Calculated properties

| Compound | Space group | Case | Method | Remark | Result | observed |
|---|---|---|---|---|---|---|
| CuAl3Sb2Se2 | P-4m2 | - | TASK | - | TASK-calculated energy separation between the lowest direct gap and the fundamental gap 0.00 eV | - |
| TlTeS | P21 | - | HSE06 with spin-orbit coupling | - | bandgap calculated using HSE06 with SOC 0.99 eV; valence-band-edge spin splitting calculated with HSE06 35 meV; VBM k-linear spin-splitting strength (HSE06+SOC) 0.50 eV Å; Rashba character of the spin texture around the valence band maximum in HSE06 64 %; single-axis spin fraction at the valence band edge in HSE06 92 %; overall single-axis fraction of the VBM spin texture (HSE06) 91 % | - |
| Cu3In | P6_3/mmc | (0001) face | r²SCAN | - | work function φ 4.63 eV | - |
| RbVO3 | Pbcm | - | G0W0 with spin-orbit coupling | - | calculated band gap 5.85 eV | band gap = 3.1 eV (powder, 295 K, diffuse reflectance) |
| NaCa2OsO6 | P2_1/c | - | r²SCAN | - | shear modulus of elasticity 50 GPa; tensile modulus 128 GPa | - |
| Sc6Fe2Hg | Immm | - | r²SCAN | - | magnetic moment per atom 0.10 Bohr magnetons per atom | - |
| calcite-type InBO3 | R-3c | (10-14) face | r²SCAN | - | ionization potential (IP) 7.12 eV | - |
| NiGe(BO3)2 | R-3 | - | r²SCAN+U | - | formation energy -2.17 eV/atom | - |
| Sr3Si6O9N4 | P3 | - | r²SCAN | - | bulk modulus B 89 GPa | - |
| Pr2AgAu | P2_1/m | - | r²SCAN | - | V/N 27.0 Å^3/atom | - |
| tetradymite-type Bi2Te2Se | R-3m | temperature: 300, bands: hse06, carriers: holes, doping: 19 | phonons at Γ and the response to a field (r²SCAN+D4) | - | DC dielectric constant specified in the AMSET settings 60.2; ħω_po 18 meV | - |
| Fe8Ni | I4/mmm | (100) surface | r²SCAN | - | surface formation energy 2.58 J/m^2 | - |
| Ni2AlGe3 | C222_1 | - | GGA-PBEsol | - | bulk modulus B 133 GPa | - |
| CuInGeS4 | I-4 | - | HSE | - | calculated smallest direct gap 2.41 eV | - |
| CaAl2O4 | P6_3 | - | r²SCAN | - | magnetic moment per atom 0.00 Bohr magnetons per atom | - |
| SrBiFeTiO6 | R3 | - | r²SCAN+U | without scattering by spins | a-axis lattice thermal conductivity κ_lat at 300 K (r2SCAN+U, phonon BTE) 2.82 W m-1 K-1; lattice thermal conductivity along the b axis at 300 K (BTE, r2SCAN+U) 2.82 W m-1 K-1; κph ∥ c (300 K, BTE, r2SCAN with Hubbard U) 2.72 W m-1 K-1; phonon thermal conductivity κph in the direction where it is highest, from the Boltzmann equation with r2SCAN+U at 300 K 2.82 W m-1 K-1; r2SCAN+U BTE mean phonon thermal conductivity at 300 K neglecting phonon-isotope scattering 2.79 W m-1 K-1 | - |